r2SCAN run on orthorhombic WMo₂Si₆ in No. 21, (001) surface plane, 6.6-Å-thick slab finished: mean distance to the nearest neighbour = 2.518 Å, distance between the film's outermost nuclei = 4.454 Å, shortest distance between two atoms = 2.442 Å
PBEsol run on orthorhombic Co₂PtPd in No. 47, (110) surface plane, 8.7-Å-thick slab finished: computed band gap = 0.00 eV
PBEsol run on PtBi2 in I4/mmm, (100) surface, 8.5 Å film finished: surface energy = 0.69 J/m2
PET-OMat-S (machine-learned potential) run on Be3Ga in P-6m2, neutral Be-on-Ga antisite, 48-atom cell, Be-rich finished: defect formation energy = 0.58 eV
PBE run on trigonal Ba₂TiVS₆ in No. 164 finished: energy of formation = -1.53 eV/atom
PBE+D3(BJ) run on trigonal ZnSiP₂ in No. 156, (11-20) surface plane, 7.5-Å-thick slab finished: electron affinity = 4.69 eV
LDA run on monoclinic InGaAl₂Sb₄ in No. 8, (010) surface plane, 4.4-Å-thick slab finished: computed band gap = 1.21 eV
r2SCAN run on Hf3Zr2N5 in R-3m finished: energy of formation = -1.91 eV/atom
HSE03 run on tetragonal CuAgCl₂ in No. 115 finished: computed band gap = 1.78 eV
PBE run on cubic NiAl in No. 198, (001) surface plane, 4.6-Å-thick slab finished: density of states within about 0.2 eV of the Fermi level = 0.574 states/eV per atom
PBE+D3(BJ) run on trigonal ordered HfS₁.₈Se₀.₂ in No. 156, neutral point defect Va_S (site 8 of 9), supercell of 45 atoms finished: mean outward shift of the defect site's first shell of neighbours = 0.317 Å, largest shift of a host atom = 0.336 Å
HSE06@PBE run on InGa2P3 in Cmc21 finished: computed band gap = 1.92 eV
PBEsol run on triclinic TeSe₅ in No. 1, point defect Sb_Se (site 3 of 5), site fraction 1/25 (remark: doubtful: the cells may differ in a second way, such as a distortion that only some of them made, so their differences needn't come from the stated change) finished: mean distance from the doped site to its 2 nearest neighbours = 2.779 Å
LDA run on trigonal HfTaTe₄ in No. 164, neutral point defect Va_Hf, supercell of 24 atoms finished: density of states within about 0.4 eV of the Fermi level = 0.629 states/eV per atom
SevenNet-l3i5 (machine-learned potential) run on RuNi in R-3m finished: energy of formation = 0.16 eV/atom
LDA run on monoclinic ordered Mg₀.₂₅Cd₀.₇₅O in No. 8, (010) surface plane, 5.3-Å-thick slab finished: computed smallest direct gap = 1.078 eV
rSCAN run on ScInAlN3 in Imm2 finished: computed band gap = 2.30 eV
WC run on rhombohedral MgHgSeTe in No. 160, (11-20) surface plane, 6.7-Å-thick slab finished: electron affinity = 3.92 eV
PBEsol run on trigonal GeSi₁₄C in No. 156, point defect Sn_Ge, site fraction 1/4 finished: lattice constant a = 3.759 Å, lattice constant c = 24.98 Å, mean distance from the doped site to its 4 nearest neighbours = 2.490 Å, change in volume per atom = 0.790 %
PBEsol run on tetragonal MoGeSi in No. 107 finished: density of states within about 0.2 eV of the Fermi level = 0.125 states/eV per atom, shear modulus (Hill average) = 167.6 GPa, Young's modulus (Hill average) = 392.5 GPa, elastic constant C11 = 378.1 GPa, elastic constant C12 = 113.8 GPa, elastic constant C13 = 93.67 GPa
MACE-MPA-0 (machine-learned potential) run on Na4Mg2Se3S in Fmm2 finished: volume = 28.1 Å³/atom
PBEsol run on orthorhombic ordered Mg₀.₂Zn₀.₈O in No. 44 (remark: doubtful) finished: mean electronic relative permittivity = 4.660, long-wavelength refractive index (mean over directions) = 2.159
LDA run on monoclinic SnPtSe₄ in No. 12, 2D sheet, number of layers: 1 finished: electron affinity = 4.81 eV
PBEsol run on orthorhombic PtPd₅Si₃ in No. 38, (010) surface plane, 16.7-Å-thick slab finished: surface energy = 1.73 J/m2
PBEsol run on Ti2W3 in C2/m finished: volume = 15.6 Å³/atom
PBE run on tetragonal HfZrTi₂N₄ in No. 139, (100) surface plane, 11.0-Å-thick slab finished: density of states within about 0.2 eV of the Fermi level = 0.395 states/eV per atom
r2SCAN run on chalcopyrite AgInTe₂ finished: computed widest gap near the Fermi level = 0.559 eV, computed gap between filled and empty levels = 0.559 eV; vs experiment: band gap = 0.96 eV
PBEsol run on cubic BaCl₂, (111) surface plane, 12.5-Å-thick slab finished: electron affinity = 1.67 eV
PBE run on cubic PdAs₂ in No. 205, (001) surface plane, 6.0-Å-thick slab finished: ionization energy = 4.68 eV
PBE run on monoclinic BaSrPd₄As₄ in No. 12 finished: lattice constant a = 11.34 Å, lattice constant b = 4.492 Å, lattice constant c = 9.012 Å
LDA run on TiN, (001) surface plane, 8.5-Å-thick slab finished: density of states within about 0.2 eV of the Fermi level = 0.498 states/eV per atom
PET-MAD-S 1.6 (machine-learned potential) run on rhombohedral ScTaC₂ in No. 166, (11-20) surface plane, 9.5-Å-thick slab finished: surface energy = 3.26 J/m2